HfGeO₄ (hafnium germanate) [I4₁md, No. 109] (on the lattice of HfTiO4) was studied in r2SCAN, where its calculated bandgap equals 2.2 eV. Within rSCAN, tungsten cobalt silicide (WCoSi) [Amm2, No. 38] (-0.8% uniaxial strain along [010]) is found to have a calculated bandgap of 0.0 eV. Within PBEsol, KLaHf2O6 [Amm2] is found to have a calculated bandgap of 3.5 eV. Experimentally, Ga2AlN3 (alloy, P63mc) has a band gap of 4.09 eV (film, photoluminescence peak). Within HSEsol, gallium aluminum nitride (Ga₂AlN₃) [P3m1, No. 156] is found to have a calculated bandgap of 3.6 eV. zirconium titanium selenide (Zr₃TiSe₈) [Pmm2, No. 25] was studied in PBE+U, where its calculated bandgap equals 0.5 eV. cobalt nickel silicide (Co₃NiSi₈) [C2/m, No. 12] (-2.4% uniaxial strain along [001]) was studied in PBE, where its calculated bandgap equals 0.0 eV. potassium lanthanum zirconium oxide (KLaZr₂O₆) [I4̄2m, No. 121] (-1.2% biaxial strain in the (001) plane) was studied in HSE06@PBE, where its calculated bandgap equals 5.8 eV. Within PBEsol0, Pb₃S₂Se [P3̄m1, No. 164] (+1.5% uniaxial strain along [0001]) is found to have a calculated bandgap of 1.1 eV. Within WC, a two-dimensional structure of tin platinum selenide (SnPtSe₄) is found to have a calculated bandgap of 0.8 eV. Within PW91, intermetallic TiW [Pm3̄m, No. 221] (-1% biaxial strain in the (001) plane) is found to have a calculated bandgap of 0.0 eV. KBaHfBiO₆ [F4̄3m, No. 216] (at 12 GPa) was studied in PBEsol+D3(BJ)-ATM, where its calculated bandgap equals 2.3 eV. Within PBE, hafnium zirconium molybdenum silicide (Hf₂ZrMoSi₄) [Pmmm, No. 47] is found to have a calculated bandgap of 0.0 eV. Sn₃Se₄Te₂ [P3̄m1, No. 164] (+1% biaxial strain in the (0001) plane) was studied in r2SCAN, where its calculated bandgap equals 0.0 eV. SnSi5Ge6 [Pm] was studied in HSE06, where its calculated bandgap equals 0.9 eV. Mg3Zn2CdS3Se3 [P31m] (-1.2% uniaxial strain along [0001]) was studied in HSE06@PBE, where its calculated bandgap equals 2.9 eV. Within PBEsol, L21 Co₂CrGa is found to have a calculated bandgap of 0.0 eV. Experimentally, NaAg2 (Fd-3m) has a band gap of 0 eV (a metal, no gap). NaAg2 [Fd-3m] was studied in r2SCAN, where its calculated bandgap equals 0.0 eV. Within PW91, tungsten molybdenum oxide (W₂MoO₉) [Cmmm, No. 65] (+1.6% biaxial strain in the (001) plane) (remark: doubtful: the gap is so narrow that the bands may be crossed or inverted) is found to have a calculated bandgap of 0.1 eV. LiCdAsO₄ [I4̄, No. 82] was studied in PBE, where its calculated bandgap equals 2.6 eV. Experimentally, unstrained WS2 (P63/mmc) has a band gap of 1.32 eV (indirect, bulk). Within GW (G0W0@PBE), WS₂ (tungsten(IV) sulfide) [P6₃/mmc, No. 194] (+3% uniaxial strain along [11-20]) is found to have a calculated bandgap of 1.3 eV. ScGe₂SbTe₅ [P3m1, No. 156] was studied in MS2, where its calculated bandgap equals 0.4 eV. Within PBEsol, GeSiO₄ [C2, No. 5] (-1.5% uniaxial strain along [001]) is found to have a calculated bandgap of 4.1 eV. Measurements on CuAl0.5Ga0.5O2 (alloy, R-3m) at ambient pressure find a band gap of 2.84 eV (optical absorption). copper gallium aluminum oxide (Cu₂GaAlO₄) [P2/m, No. 10] (at 2.5 GPa) was studied in PBE+D3, where its calculated bandgap equals 1.2 eV. RuZrMo4N6 [P3m1] (-2% uniaxial strain along [1-100]) was studied in PBE+rVV10L, where its calculated bandgap equals 0.0 eV. Within PBE, intermetallic Ag₅CuSn₂ [Pm, No. 6] (-3.6% uniaxial strain along [001]) is found to have a calculated bandgap of 0.0 eV. Within PBE, PbGeBr₄ [C2/m, No. 12] (on the lattice of PbGeCl4) is found to have a calculated bandgap of 2.1 eV. Within vdW-DF-cx, strontium hafnium ruthenium oxide (Sr₂HfRuO₆) [C2/m, No. 12] (+3% biaxial strain in the (001) plane) is found to have a calculated bandgap of 0.0 eV. Measurements on unstrained HfO2 (monoclinic, P21/c) find a band gap of 5.7 eV. monoclinic hafnium(IV) oxide (-1.2% biaxial strain in the (001) plane) was studied in r2SCAN, where its calculated bandgap equals 4.6 eV. tungsten molybdenum nitride (WMo₅N₆) [C2/m, No. 12] (+1% uniaxial strain along [001]) was studied in PBEsol, where its calculated bandgap equals 0.0 eV. TiWO5 [I4mm] (at 3 GPa) was studied in HSE06, where its calculated bandgap equals 2.1 eV. Experimentally, HgGa2S4 (phase not stated) has a band gap of 2.84 eV (direct). HgGa₂S₄ (mercury gallium sulfide) [Aem2, No. 39] was studied in HSE06, where its calculated bandgap equals 2.1 eV. In experiments on SbSBr (Pnma), the band gap is 2.2 eV. SbSBr [Pnma] was studied in HSE06@PBE, where its calculated bandgap equals 2.3 eV.